First-principles data

formula & symmetry & case & measured & theory & cell volume per atom [Å^3/atom] \\
\hline
In2Al4Sb3As3 & #156 & - & - & optPBE-vdW & 29.0 \\
Rb4ZrTiBi4 & #23 & - & - & GGA-PBEsol & 42.8 \\
Sc2YSe & #160 & - & - & MS1 & 25.8 \\
HgInAsSe & #160 & - & - & PET-OMAD-S (machine-learned potential) & 28.5 \\
Ba2MgS3 & #164 & - & - & SevenNet-0 (machine-learned potential) & 27.7 \\
hexagonal URe2 & - & +3% [0001] uniaxial strain & unstrained URe2 (P63/mmc): volume 18.24 Å³/atom (diffraction) & MACE-MPA-0 (machine-learned potential) & 18.3 \\
RhPtAl2 & #123 & - & - & vdW-DF & 14.7 \\
RuCu2 & #63 & - & - & r²SCAN & 12.4 \\
CaIrO3 (calcium iridate) & #182 & under 6 GPa pressure & CaIrO3 (Cmcm) at ambient pressure: volume 11.34 Å³/atom (298 K, diffraction) & mBEEF & 13.1 \\
Hf2NbSe6 & #12 & - & - & rev-vdW-DF2 & 24.4 \\
VPt8 & #139 & - & - & GGA-PBEsol & 14.7 \\
Y2CuGe6 & #38 & +1% [010] uniaxial strain & - & GGA-PBEsol & 19.0 \\
YCu3B2 & P6/mmm & - & - & SevenNet-0 (machine-learned potential) & 12.3 \\
AgAu2Al3In & Amm2 & - & - & r²SCAN & 17.8 \\
Sr2Rh4NiP3 & #115 & ε_biax = +1% in the (100) plane & - & GGA-PBEsol & 16.5 \\
YScAu2Cd2 & #123 & ε_biax = -1.5% in the (110) plane & - & GGA-PBEsol & 19.9 \\